[GGA-PBEsol] Ta2Nb2CuAgAl10 in I4/mmm (remark: doubtful: the average over energy may be far from the value at the Fermi level itself, and can even change the other way): DOS near E_F (about ±0.4 eV) = 0.556 states/eV per atom
[GGA-PBE] Al2InSc2N5 in #166, +2% uniaxial strain parallel to [0001]: V/N = 10.8 Å^3/atom
[GGA-PBEsol] NbTaCaO6 in #216: a-axis lattice constant = 7.846 angstrom, mass per unit volume = 5.637 g/cm^3, nearest-neighbor distance averaged over all atoms = 2.051 angstrom
[GGA-PBE] rock-salt ZrN in Fm-3m (remark: without LO-TO splitting): highest optical phonon frequency at Γ = 477 cm^-1
[GGA-PBE] Ni9ErGe2 in #141: a-axis lattice constant = 9.853 angstrom, lattice parameter c = 6.246 angstrom
[PW91] Al3GaO6 in #8, -0.8% uniaxial strain parallel to [001]: V/N = 10.0 Å^3/atom
[GFN1-xTB (tight binding)] hexagonal boron nitride, -3% biaxial strain parallel to (0001) (remark: doubtful): directionally averaged hole effective mass (harmonic mean) = 1.180 m_e
[r2SCAN+D3(BJ)-ATM] SnHfSr2O6 in #225: ΔH_f = -3.10 eV atom⁻¹
[LAK] WHfEuKO6 in #216: net magnetization = 0.69 μ_B/atom
[RPBE] NbLi6AsO8 in #3, +3% strain along the [010] axis, no transverse cell relaxation (remark: doubtful): directionally averaged hole effective mass (harmonic mean) = 1.998 m_e
[r²SCAN] NiPt2PdSi4 in #6, in the CoPt2NiSi4 lattice: DOS near E_F (about ±0.2 eV) = 0.259 states/eV per atom
[PBE0@PBE] AlGaLi2O4 in #12, -1% biaxial strain parallel to (001): calculated band-gap energy = 7.06 eV
[LDA] Si3C2Ge in #156: DOS near E_F (about ±0.2 eV) = 0.225 states/eV per atom
[LDA] Bi2MnTe4 in #166, -4.5% uniaxial strain parallel to [11-20]: net magnetization = 0.71 μ_B/atom
[GGA-PBE] Co11Ru in #25, -1% biaxial strain parallel to (001): V/N = 11.0 Å^3/atom
[GFN1-xTB (tight binding)] Ti2SSe3 in #156 (remark: doubtful: it relaxed to a cell whose proportions differ from the given one's by over 8%): V/N = 18.7 Å^3/atom
[PET-OMAD-S (machine-learned potential)] Cd7S5Se2 in I-4m2: lowest ω_opt(Γ) (< 0 if imaginary) = 28.64 cm^-1
[r²SCAN] AgVO3 (silver metavanadate) in #15: calculated direct band gap = 2.237 eV
[r2SCAN+rVV10] PdCo in #187, in the CoFe lattice: calculated band-gap energy = 0.00 eV; vs measured: unstrained Pd0.5Co0.5 (alloy): band gap = 0 eV (metallic, no gap)
[AM05] rutile-type manganese difluoride (remark: not the ground state): max. atomic spin moment m_s = 4.666 Bohr magnetons; vs measured: ordered moment = 5 μB (rutile, for Mn)
[PET-OMat-S+D3(BJ) (machine-learned potential)] NbAs2 in C2/m, +0.5% uniaxial strain along [100]: V/N = 17.8 Å^3/atom; vs measured: unstrained NbAs2 (C2/m): volume = 18.01 Å³/atom (295 K, diffraction)
[r²SCAN] HfP (hafnium phosphide) in #225: V/N = 17.7 Å^3/atom
[AM05] YAl2BN4 in Cm, at 6 GPa: directionally averaged hole effective mass (harmonic mean) = 0.733 m_e
[r²SCAN] BaSi6N8 in #44, +0.5% biaxial strain parallel to (100): CBM effective mass = 1.11 m_e